Calculated properties

KAg2InCl6 (R-3)
functional: TPSSh
theoretical band gap: 3.48 eV

Ba2ScFeO6 (Fm-3m, no. 225)
functional: LAK
remark: not the ground state
mean electron effective mass: 0.63 electron masses

tungstenite (tungsten disulfide) (P63/mmc, no. 194)
functional: r2SCAN+D3(BJ)
lowest optical phonon at the zone centre (negative if imaginary): 25.99 cm⁻¹
mean lattice thermal conductivity at 300 K: 136.5 W/(m K)
lattice thermal conductivity across the c axis at 300 K: 203.2 W/(m K)
lattice thermal conductivity along the c axis at 300 K: 3.336 W/(m K)
mean lattice thermal conductivity at 300 K with a single isotope of each element: 191.0 W/(m K)
experiment: thermal conductivity 53 W/(m K) (bilayer), thermal conductivity 124 W/(m K) (in the basal plane, 295 K), thermal conductivity 2.9 W/(m K) (along c, 295 K, frequency-domain thermoreflectance)

Ti3Cu4 (I4/mmm, no. 139), uniaxially strained by -1% along [001]
functional: DFT (r2SCAN)
volume: 13.7 Å³ per atom
experiment: unstrained Ti3Cu4 (I4/mmm): volume 13.86 Å³/atom (diffraction)

In3Ga3NAs5 (Pmm2)
functional: DFT (LDA)
density of states within about 0.4 eV of the Fermi level: 0.072 states/eV per atom

Cs3Ag3As2 (R-3m)
functional: DFT (LDA)
formation energy: -0.36 eV per atom

Sn3SiGe4 (Amm2, no. 38)
functional: r2SCAN-L
density of states within about 0.2 eV of the Fermi level: 0.056 states/eV per atom

MnAl (manganese aluminum) (P4/mmm, no. 123)
functional: DFT (PBEsol)
remark: without LO-TO splitting
highest zone-center phonon frequency: 351 cm⁻¹

Ba2AlSi3 (Imm2, no. 44), with the lattice vectors of Ca2AlSi3
functional: PBEsol+SOC
theoretical band gap: 0.00 eV

C11b Ti2Pd
functional: DFT (PBEsol)
lowest optical phonon at the zone centre (negative if imaginary): 157.1 cm⁻¹
resistivity from phonons at 300 K (in the basal plane): 13.75 μΩ cm
resistivity from phonons at 300 K (along c): 17.86 μΩ cm
electron-phonon coupling constant λ: 0.284
electrons' mean free path at 300 K: 8.048 nm

Cu2Te2S (C2/m)
functional: DFT (PBEsol)
density of states within about 0.2 eV of the Fermi level: 0.456 states/eV per atom

CdZn4Se4Te (Imm2, no. 44), under 0.5 GPa pressure
functional: MACE-MPA-0+D3(BJ) (machine-learned potential)
volume: 24.8 Å³ per atom

VNbMoP3 (R3)
functional: DFT (r2SCAN)
lowest optical phonon at the zone centre (negative if imaginary): 202.7 cm⁻¹

Rb2BiSbO4 (C2, no. 5)
functional: DFT (r2SCAN)
mean electronic relative permittivity: 3.577
long-wavelength refractive index (mean over directions): 1.891

Ga4TeSeS2 (Cm)
functional: HSE06+D3(BJ)
formation energy: -0.65 eV per atom

Zn2SnS4 (I-4, no. 82)
functional: SevenNet-l3i5+D3(BJ) (machine-learned potential)
remark: without LO-TO splitting
highest zone-center phonon frequency: 347 cm⁻¹

TiAg2Al (Fm-3m, no. 225)
functional: hybrid DFT (HSE06)
formation energy: -0.04 eV per atom

BeZnGeTe4 (I-4, no. 82)
functional: mBEEF
theoretical smallest direct gap: 0.963 eV

Ba2SrCaSe4 (Cmmm)
functional: SCAN
theoretical band gap: 2.38 eV

V7Cr (I4/mmm, no. 139)
functional: DFT (LDA)
density of states within about 0.2 eV of the Fermi level: 1.512 states/eV per atom

KNaIn2Br4 (P2/m, no. 10)
functional: hybrid DFT (HSE06)
volume: 35.0 Å³ per atom

Sc4BS3 (Cmmm, no. 65)
functional: hybrid DFT (HSE06)
theoretical band gap: 0.00 eV

InAlCl6 (C2, no. 5)
functional: rVV10
remark: without LO-TO splitting
highest zone-center phonon frequency: 349 cm⁻¹

TiAgGa (Amm2), on the lattice of ScAgGa
functional: PBEsol+DMFT
largest lasting moment of a d shell in the paramagnet: 0.522 μB
largest instantaneous moment of a d shell: 1.756 μB
mass enhancement of the quasiparticles: 1.462

Ta2RuAl3 (R-3m)
functional: HISS
density of states within about 0.2 eV of the Fermi level: 0.506 states/eV per atom

TiV5 (P2/m)
functional: PET-OMat-S (machine-learned potential)
volume: 14.0 Å³ per atom

Na4GaI3Cl2 (Cm)
functional: DFT (PBEsol)
volume: 29.0 Å³ per atom

Al4P2AsSb (R3m, no. 160)
functional: PET-OMAD-S (machine-learned potential)
shear modulus (Hill average): 33.30 GPa
Young's modulus (Hill average): 85.97 GPa
elastic constant C11: 114.4 GPa
elastic constant C12: 47.90 GPa
elastic constant C13: 39.03 GPa
elastic constant C33: 135.8 GPa

luzonite-type InGa3N4
functional: DFT (LDA)
volume: 12.3 Å³ per atom

Zr2PtSe3STe2 (Cm, no. 8)
functional: rVV10
highest zone-centre vibration of the computed cell: 352.2 cm⁻¹

NaMgSb (P4/nmm, no. 129)
functional: DFT (r2SCAN)
formation energy: -0.65 eV per atom

SnPtS4 (P-3m1, no. 164), under 2 GPa pressure
functional: PBEsol on HSE06 bands + spin-orbit coupling
electron mobility at 300 K (mean over directions): 178.8 cm²/(V s)
electron mobility at 300 K (in the basal plane): 184.2 cm²/(V s)
electron mobility at 300 K (along c): 168.1 cm²/(V s)
hole mobility at 300 K (mean over directions): 30.09 cm²/(V s)
hole mobility at 300 K (in the basal plane): 19.30 cm²/(V s)